Al2SiO5 (001) surface in Cmcm, 9.1 Å film by PBEsol => IP 7.98 eV
Ge2Bi3SbTe8 in Pm, sheet, 2 layers by rev-vdW-DF2 (remark: doubtful) => IP 4.98 eV
β-GaS in P63/mmc, sheet, 4 layers by LDA => IP 5.68 eV [experiment: GaS (P63/mmc): ionisation energy = 6.5 eV (ultraviolet photoemission in ultrahigh vacuum)]
Cu2InAlO4 in C2/m, (010) surface, 6.0 Å film by LDA => IP 4.99 eV